First-principles data

[r2SCAN] orthorhombic AgHg2PO4 [Pbam, #55]: volume = 15.6 Å³ per atom [lab value: volume 15.33 Å³/atom (diffraction)]
[r2SCAN] rhombohedral CoAuS2 [R-3m, #166]: volume = 16.9 Å³ per atom
[r²SCAN+rVV10] monoclinic SnIr2Te6 [C2/m, #12]: volume = 27.3 Å³ per atom
[r2SCAN] orthorhombic Zr3NbIn2 [Cmmm, #65]: volume = 21.5 Å³ per atom
[r2SCAN] hexagonal ordered Ta2Ge0.5Si0.5C [P-6m2, #187]: volume = 13.9 Å³ per atom
[r2SCAN] monoclinic Mn2RhIr6 [C2/m, #12]: volume = 14.0 Å³ per atom
[r2SCAN] hexagonal Hf2MnFe3 [P6_3/mmc, #194]: volume = 14.7 Å³ per atom
[r²SCAN+rVV10] K2Y2SnS6 [C2/m]: volume = 26.8 Å³ per atom
[r2SCAN] orthorhombic YRh5Si2 [Immm, #71]: volume = 15.5 Å³ per atom
[r2SCAN] cubic Ca8N [Fm-3m, #225]: volume = 35.7 Å³ per atom
[r2SCAN] orthorhombic La6YIn5 [Cmmm, #65]: volume = 31.7 Å³ per atom
[r2SCAN] orthorhombic Sc2TiPd5 [Pbam, #55]: volume = 16.2 Å³ per atom